Computed values

Calculations on Mg2NiCu3 in R-3m with SevenNet-0 (machine-learned potential) yield a C44 of 33.86 GPa, a VRH Poisson's ratio of 0.342, a polycrystalline P-wave velocity of 5.129 km/s, a transverse acoustic velocity vT in polycrystalline form of 2.516 km/s and a Debye temperature from elastic constants of 348.2 K. With PET-MAD-S 1.6 (machine-learned potential), we obtain for tetragonal CdHg₄Se₂Te₃ in I-4m2 a bulk modulus B of 41 GPa. With r²SCAN, we obtain for monoclinic AuZrAsO₅ in C2/c an electron effective mass of 0.66 m₀. Calculations on orthorhombic RuAsP in Pmn2₁ (+1% biaxial strain in the (001) plane) with r²SCAN yield a distance from Ru to its farthest first-shell neighbor of 2.517 Å and an ε⊥ (normal to the (001) plane) of -0.341 %. Calculations on orthorhombic NiCN₂ (nickel cyanamide) in Cmcm with PET-OMat-S (machine-learned potential) yield a cell volume per atom of 9.8 Å³ per atom. Experiment gives NiCN2 (P63/mmc) a volume of 9.98 Å³/atom (293 K, diffraction). Calculations on hexagonal SnMgSe₂ in P6₃mc with optB88-vdW yield a calculated E_gap of 1.15 eV. With r²SCAN, we obtain for tetragonal Au₆Pd in P4/mmm an electron-phonon resistivity at 300 K of 4.0 μΩ-cm. With PET-OMAD-S (machine-learned potential), we obtain for trigonal VHfWC₃ in P-3m1 a GH of 165.3 GPa, a VRH-averaged elastic modulus E of 416.9 GPa, a C11 of 505.5 GPa, a C12 of 167.9 GPa, a C13 of 203.3 GPa and a C33 of 456.7 GPa. Calculations on CdTe (cadmium(II) telluride) (+1% uniaxial strain along [001]) with DFT-LDA yield a calculated minimum vertical band gap of 0.383 eV. In the lab, unstrained CdTe (F-43m) shows a band gap of 1.45 eV (298 K). Calculations on Ga2Al5P4Sb3 in R3m (+4.5% biaxial strain in the (11-20) plane) with GGA-PBEsol yield a wavenumber of the lowest-lying optical phonon at the Brillouin zone centre (negative if imaginary) of 33.65 cm⁻¹. Calculations on CaAl2Si2-type BaCd₂As₂ in P-3m1 (at 1 GPa) with DFT-LDA yield a calculated E_gap of 0.28 eV. Measurements on BaCd2As2 (CaAl2Si2-type trigonal, P-3m1) at ambient pressure find a band gap of 0.4 eV (ceramic, four-probe electrical resistivity versus temperature). With r²SCAN, we obtain for BaSrPtO3 in C2/m an average distance between Sr and its 7 nearest neighbours of 2.621 Å. Calculations on monoclinic Ti₆Al₃C₂N in Cm with r²SCAN (remark: without LO-TO splitting) yield a highest Γ-point phonon frequency of 687 cm⁻¹. With GGA-PBEsol, we obtain for monoclinic NaAsTi₂O₆ in C2/m a transverse acoustic velocity vT in polycrystalline form of 3.561 km/s and a Debye temperature from elastic constants of 497.5 K. With GGA-PBEsol, we obtain for Ta2C in P-31m a ΔHf of -0.62 eV/atom. Experimentally, Ta2C (cph metal sublattice) has a formation enthalpy of -210 kJ/mol (298 K). With rVV10, we obtain for trigonal TaMoCSe₂ in P3m1 (remark: without LO-TO splitting) a highest Γ-point phonon frequency of 596 cm⁻¹. With MACE-MPA-0+D3(BJ) (machine-learned potential), we obtain for cubic ordered Mg₀.₂₅Cd₀.₇₅O in P-43m a cell volume per atom of 15.3 Å³ per atom. With HSE, we obtain for tetragonal ZnRh₃ in I4/mmm a ΔHf of -0.26 eV/atom. Calculations on tetragonal ZrIn₂Ga in I4/mmm with TPSS yield a ΔHf of -0.38 eV/atom. With HSE, we obtain for rhombohedral In₅Ga₂P₅As₂ in R3m (+1.5% biaxial strain in the (0001) plane) a cell volume per atom of 25.5 Å³ per atom. Calculations on monoclinic HfZnIn₂ in C2/m with GGA-PBEsol yield a D(E) averaged from about 0.4 eV below to about 0.4 eV above EF of 0.324 states/eV per atom. With r²SCAN, we obtain for MnFe2Ru in I4/mmm a D(E) averaged from about 0.2 eV below to about 0.2 eV above EF of 1.462 states/eV per atom, an average Fermi velocity of 3.408 10⁵ m/s, a GH of 154.6 GPa, a VRH-averaged elastic modulus E of 398.8 GPa, a C11 of 428.2 GPa and a C12 of 266.6 GPa. With GGA-PBEsol, we obtain for monoclinic La₄N₂S₃ in C2/c (remark: without LO-TO splitting) a highest Γ-point phonon frequency of 537 cm⁻¹. With rev-vdW-DF2, we obtain for 2H-cadmium diiodide a cell volume per atom of 36.1 Å³ per atom. As measured, CdI2 (P3m1) has a volume of 35.48 Å³/atom (diffraction). Calculations on cubic Pb₃SnO in Pm-3m with LAK yield a D(E) averaged from about 0.2 eV below to about 0.2 eV above EF of 0.218 states/eV per atom. With MGGAC, we obtain for tetragonal KBaAgVSe₄ in I-4 a net magnetic moment μ of 0.12 μB per atom. With r2SCAN+rVV10, we obtain for monoclinic Ta₂VMnCo₂ in C2/m (remark: doubtful) a net magnetic moment μ of 0.50 μB per atom. With r²SCAN, we obtain for orthorhombic MgPtPdAu in Pmmm a lattice parameter along the a axis of 3.918 Å, a unit-cell edge length b of 4.004 Å, a cell length c of 4.023 Å, a density ρ of 13.76 g/cm^3 and a mean nearest-neighbour (NN) spacing of 2.801 Å. With DFT-LDA, we obtain for tetragonal MgAg₃ in I4/mmm a ρ0λ within the basal plane of 9.152 10⁻¹⁶ Ω m² and a product of resistivity and electron mean free path along the c direction of 8.452 10⁻¹⁶ Ω m². With GGA-PBEsol, we obtain for hexagonal Y₃PdZn₃Si₂ in P-62m a D(E) averaged from about 0.2 eV below to about 0.2 eV above EF of 0.446 states/eV per atom, a GH of 49.41 GPa, a VRH-averaged elastic modulus E of 126.3 GPa, a C11 of 144.2 GPa, a C12 of 38.98 GPa and a C13 of 92.61 GPa. With TM, we obtain for trigonal Ti₃C₂ in P-3m1 a calculated E_gap of 0.00 eV. With HSE, we obtain for orthorhombic Y₃Zn₂ in Cmmm a D(E) averaged from about 0.2 eV below to about 0.2 eV above EF of 0.833 states/eV per atom.